Calculated properties

trigonal Mg$_{5}$ZnTe$_{6}$ in P$\bar{3}$1m, #162 was studied in LDA, where its cell volume per atom equals 25.3 Å3/atom.
Within TM, tetragonal NbCu$_{2}$Pt in P4/mmm, #123 is found to have a cell volume per atom of 14.1 Å3/atom.
In the lab, unstrained Si (Fd-3m) shows a volume of 20.02 Å³/atom (300 K, diffraction). Within PBEsol, hexagonal diamond Si (under biaxial strain of -0.75% in the (0001) plane) is found to have a cell volume per atom of 19.8 Å3/atom.
Within LDA, orthorhombic Ag$_{2}$AsS$_{3}$ in Imm2, #44 (under biaxial strain of -1.5% in the (100) plane) is found to have a cell volume per atom of 20.4 Å3/atom.
Within PBEsol, monoclinic Mg$_{5}$S$_{3}$Se$_{2}$ in Cm, #8 (under biaxial strain of +2.4% in the (001) plane) is found to have a cell volume per atom of 24.3 Å3/atom.
Within PBEsol, cubic In$_{4}$AsP$_{3}$ in Pm$\bar{3}$m, #221 (uniaxial strain ε = +1% along [110]) is found to have a cell volume per atom of 21.0 Å3/atom.
Within HSE06, rhombohedral IrRh$_{3}$P$_{4}$S$_{4}$ in R3, #146 is found to have a cell volume per atom of 14.9 Å3/atom.
Within BLYP, cubic Sr$_{2}$Ir in Fm$\bar{3}$m, #225 is found to have a cell volume per atom of 32.3 Å3/atom.
Within r²SCAN, Au3Sn6BiSb2 in C2/m (-0.75% uniaxial strain along [001]) is found to have a cell volume per atom of 26.0 Å3/atom.
tetragonal CaClAt in P4/nmm, #129 was studied in rev-vdW-DF2, where its cell volume per atom equals 30.1 Å3/atom.
Within PBEsol, Hf2N2S in P-3m1 (+0.75% uniaxial strain along [0001]) is found to have a cell volume per atom of 14.1 Å3/atom.
In experiments on CO2 (Pa-3) at ambient pressure, the volume is 14.82 Å³/atom (150 K, diffraction). orthorhombic CO$_{2}$ in Pnma, #62 (at 3 GPa) was studied in PET-OMAD-S+D3(BJ) (machine-learned potential), where its cell volume per atom equals 11.8 Å3/atom.
tetragonal Cs$_{2}$CrF$_{5}$ in P4/mmm, #123 was studied in r2SCAN+rVV10, where its cell volume per atom equals 20.9 Å3/atom.
Within LDA, trigonal HgMg$_{5}$S$_{3}$Se$_{3}$ in P3m1, #156 is found to have a cell volume per atom of 24.0 Å3/atom.
Within r²SCAN, rhombohedral LiScSn$_{2}$O$_{6}$ in R3, #146 (uniaxial strain ε = +2.4% along [0001]) is found to have a cell volume per atom of 11.6 Å3/atom.
Within PET-OMAD-S (machine-learned potential), trigonal LaAgCdSb$_{2}$ in P3m1, #156 is found to have a cell volume per atom of 27.5 Å3/atom.
Within PBEsol, rhombohedral MgCd$_{3}$S$_{4}$ in R3m, #160 (under biaxial strain of -3% in the (10$\bar{1}$0) plane) is found to have a cell volume per atom of 23.5 Å3/atom.
Within B1WC, cubic SrCaAlNbO$_{6}$ in F$\bar{4}$3m, #216 is found to have a cell volume per atom of 11.3 Å3/atom.
hexagonal BaTiAs$_{2}$ in P6$_{3}$/mmc, #194 was studied in TM, where its cell volume per atom equals 24.0 Å3/atom.
hexagonal Pt$_{5}$In in P$\bar{6}$2m, #189 was studied in HSE06, where its cell volume per atom equals 15.9 Å3/atom.
Within PBEsol, BaZn2GaSi in I4mm is found to have a cell volume per atom of 20.3 Å3/atom.
tetragonal KInCl$_{4}$ in I4$_{1}$/a, #88 was studied in PBEsol, where its cell volume per atom equals 29.6 Å3/atom.
Within SevenNet-l3i5 (machine-learned potential), tetragonal Ir$_{5}$Co$_{3}$ in P4/mmm, #123 is found to have a cell volume per atom of 13.2 Å3/atom.
triclinic AlPTe$_{3}$Se in P1, #1 was studied in r²SCAN, where its cell volume per atom equals 32.4 Å3/atom.